Computed values

Calculations on tetragonal Zn2SrGe2 [I4/mmm, tetragonal] with DFT-PBEsol yield a mean atomic volume of 20 Å^3/atom.

With DFT-r2SCAN, we obtain for BiGa2N3 [P3m1] a mean atomic volume of 14 Å^3/atom.

With DFT (LDA), we obtain for orthorhombic ordered Ga0.2Al0.8P [Imm2, orthorhombic] a mean atomic volume of 20 Å^3/atom.

With r²SCAN+rVV10, we obtain for Nb3AsP2 [C2] (+2.4% biaxial strain in the (100) plane) a mean atomic volume of 17 Å^3/atom.

With DFT-PBEsol, we obtain for hexagonal ordered Ge1.5Si1.5N4 [P-6, hexagonal] a mean atomic volume of 11 Å^3/atom.

With WC, we obtain for cubic GaMn3 [Fm-3m, cubic] (no spin) a mean atomic volume of 11 Å^3/atom.

With DFT-PBEsol, we obtain for CoNiSi4 [R-3m] (+1.5% uniaxial strain along [0001]) a mean atomic volume of 13 Å^3/atom.

With SevenNet-l3i5 (machine-learned potential), we obtain for tetragonal Tl2KAsO4 [I-42m, tetragonal] a mean atomic volume of 21 Å^3/atom.

With DFT-PBE, we obtain for fluorite-type GeO2 (at 6 GPa) a mean atomic volume of 9 Å^3/atom. As measured, GeO2 (P42/mnm) at ambient pressure has a volume of 9.26 Å³/atom (diffraction).

Calculations on cubic TiNi2O4 [Fd-3m, cubic] (at 10 GPa) with rigid-ion Morse (force field) yield a mean atomic volume of 10 Å^3/atom.

With MACE-MPA-0 (machine-learned potential), we obtain for NaSr2O6I [Fm-3m] a mean atomic volume of 14 Å^3/atom.

With DFT-PBEsol, we obtain for rhombohedral Cu4PtCo2 [R3m, rhombohedral] (-1.2% biaxial strain in the (0001) plane) a mean atomic volume of 12 Å^3/atom.

Calculations on cubic WK2Cl6 [Fm-3m, cubic] with DFT-PBEsol yield a mean atomic volume of 25 Å^3/atom.

With DFT-PBEsol, we obtain for tetragonal MgS [P4/nmm, tetragonal] (at 2 GPa) a mean atomic volume of 19 Å^3/atom. Experimentally, MgS (Fm-3m) at ambient pressure has a volume of 17.61 Å³/atom (diffraction).

Calculations on 4H diamond (C) [P6_3/mmc, hexagonal] (-0.8% uniaxial strain along [0001]) with SCC-DFTB (tight binding) yield a mean atomic volume of 6 Å^3/atom. Measurements on unstrained C (Fd-3m) find a volume of 5.67 Å³/atom (diffraction).

Calculations on trigonal Pb3GeSn2 [P3m1, trigonal] (at 2 GPa) with DFT-PBE yield a mean atomic volume of 36 Å^3/atom.

With DFT-PBE, we obtain for Nb2WRuO8 [Cmm2] a mean atomic volume of 11 Å^3/atom.

With MACE-MPA-0 (machine-learned potential), we obtain for trigonal TiO2 [P3_121, trigonal] a mean atomic volume of 20 Å^3/atom. As measured, TiO2 (P42/mnm) has a volume of 10.39 Å³/atom (diffraction).

Calculations on cubic AlCNi3 [Pm-3m, cubic] with DFT-PBEsol yield a mean atomic volume of 10 Å^3/atom.

With revTPSS, we obtain for tetragonal CrB a mean atomic volume of 8 Å^3/atom. As measured, CrB (Cmcm) has a volume of 8.55 Å³/atom (diffraction).

With Tersoff (force field), we obtain for cubic ordered Si0.375Ge0.625 [P-43m, cubic] (-0.5% biaxial strain in the (001) plane) a mean atomic volume of 21 Å^3/atom.

Calculations on cubic Cs2GeI6 [Fm-3m, cubic] (-2.4% uniaxial strain along [110]) with SevenNet-0 (machine-learned potential) yield a mean atomic volume of 45 Å^3/atom.

With PET-OMat-S (machine-learned potential), we obtain for Pb2SeTe [R-3m] a mean atomic volume of 33 Å^3/atom.

Calculations on tetragonal Hg3PbSeTe3 [P4/mmm, tetragonal] with DFT-PBEsol yield a mean atomic volume of 28 Å^3/atom.